Crystal  Symmetry  Functional  Remark  Result  experiment
Eu3Pd2  No. 148  r²SCAN  -  largest atomic moment 6.86 μB; magnetisation 1.83 T; size of the spin polarisation at Fermi level 36 %; lead of parallel spins over the best other order 9 meV per magnetic atom  -
perovskite calcium manganite  No. 62  r2SCAN+rVV10  -  largest atomic moment 2.40 μB; magnetisation 0.00 T; lead of parallel spins over the best other order -45 meV per magnetic atom  ordered moment 2.7 μB (perovskite, for Mn, 97% of Mn as Mn4+)
NaCrAs  P4/nmm  r²SCAN  -  largest atomic moment 3.12 μB; magnetisation 0.00 T; size of the spin polarisation at Fermi level 0.0 %; lead of parallel spins over the best other order -121 meV per magnetic atom  -
NiCoO2  R-3m  HSE06  -  largest atomic moment 2.60 μB; magnetisation 0.31 T; lead of parallel spins over the best other order -83 meV per magnetic atom  -
Sr2NiCoO6  No. 12  r²SCAN  -  largest atomic moment 1.36 μB; magnetisation 0.00 T; lead of parallel spins over the best other order -18 meV per magnetic atom  -
YMnRu  Imma  r²SCAN  -  largest atomic moment 3.58 μB; magnetisation 0.00 T; size of the spin polarisation at Fermi level 0.0 %; lead of parallel spins over the best other order -133 meV per magnetic atom  -
Fe4SiO5(PO4)F  I-4m2  r2SCAN+U  -  largest atomic moment 3.74 μB; magnetisation 0.00 T; lead of parallel spins over the best other order -48 meV per magnetic atom  -
PdZrF6  No. 148  r²SCAN  -  largest atomic moment 1.47 μB; magnetisation 0.00 T; lead of parallel spins over the best other order -7 meV per magnetic atom  -
LaBi3Fe4O12  No. 6  r²SCAN  -  largest atomic moment 3.81 μB; magnetisation 0.00 T; lead of parallel spins over the best other order -274 meV per magnetic atom  -
Sr5CuF12  Cmm2  r²SCAN  -  largest atomic moment 0.76 μB; magnetisation 0.00 T; lead of parallel spins over the best other order -1 meV per magnetic atom  -
VAl  No. 65  r²SCAN  -  largest atomic moment 1.55 μB; magnetisation 0.00 T; size of the spin polarisation at Fermi level 0.0 %; lead of parallel spins over the best other order -58 meV per magnetic atom  -
FeSiF6  No. 5  r2SCAN+U  -  largest atomic moment 3.51 μB; magnetisation 0.00 T; lead of parallel spins over the best other order -1 meV per magnetic atom  -
CuNiCo3O8  No. 8  r2SCAN+U  -  largest atomic moment 1.07 μB; magnetisation 0.00 T; lead of parallel spins over the best other order -14 meV per magnetic atom  -
MnPdP  No. 129  r2SCAN+rVV10  -  largest atomic moment 2.15 μB; magnetisation 0.59 T; size of the spin polarisation at Fermi level 38 %; lead of parallel spins over the best other order 9 meV per magnetic atom  -
CuMnBr4  No. 10  r2SCAN+U+rVV10  the magnetic order is undecided  largest atomic moment 4.44 μB; magnetisation 0.00 T; size of the spin polarisation at Fermi level 0.0 %; lead of parallel spins over the best other order -2 meV per magnetic atom  -
Ti2Be3Ga  No. 166  r²SCAN  -  largest atomic moment 0.84 μB; magnetisation 0.00 T; size of the spin polarisation at Fermi level 0.0 %; lead of parallel spins over the best other order -12 meV per magnetic atom  -
FeF2  C2/m  r²SCAN  -  largest atomic moment 3.49 μB; magnetisation 0.00 T  FeF2 (amorphous): saturation moment per atom 1.3 μB (film, approximate; saturated at high field, below 21 K, magnetization); FeF2 (rutile, P42/mnm): ordered moment 3.93 μB (single crystal, for Fe, high-energy nonresonant magnetic x-ray diffraction)
RbLiMn2As2  No. 129  r2SCAN+rVV10  -  largest atomic moment 4.05 μB; magnetisation 0.00 T; lead of parallel spins over the best other order -396 meV per magnetic atom  -
double perovskite Sr2TiMoO6  No. 225  HSE06  -  largest atomic moment 0.94 μB; magnetisation 0.00 T; lead of parallel spins over the best other order -111 meV per magnetic atom  -
K2NaMnF6  No. 87  r2SCAN+U  the magnetic order is undecided  largest atomic moment 3.29 μB; magnetisation 0.33 T; lead of parallel spins over the best other order 0.0 meV per magnetic atom  -
LiMnFeGe  No. 216  GGA-PBE  -  largest atomic moment 2.65 μB; magnetisation 0.00 T; size of the spin polarisation at Fermi level 0.0 %; lead of parallel spins over the best other order -9.2 meV per magnetic atom  -
MnCrVO6  No. 102  r2SCAN+U  the magnetic order is undecided  largest atomic moment 2.57 μB; magnetisation 0.00 T; lead of parallel spins over the best other order -1 meV per magnetic atom  -
FeNb2Se4  No. 8  r²SCAN  -  largest atomic moment 3.04 μB; magnetisation 0.06 T; size of the spin polarisation at Fermi level 38 %  -
UNi2H6  P6/mmm  r²SCAN  -  largest atomic moment 2.21 μB; magnetisation 0.00 T; size of the spin polarisation at Fermi level 0.0 %; lead of parallel spins over the best other order -6 meV per magnetic atom  -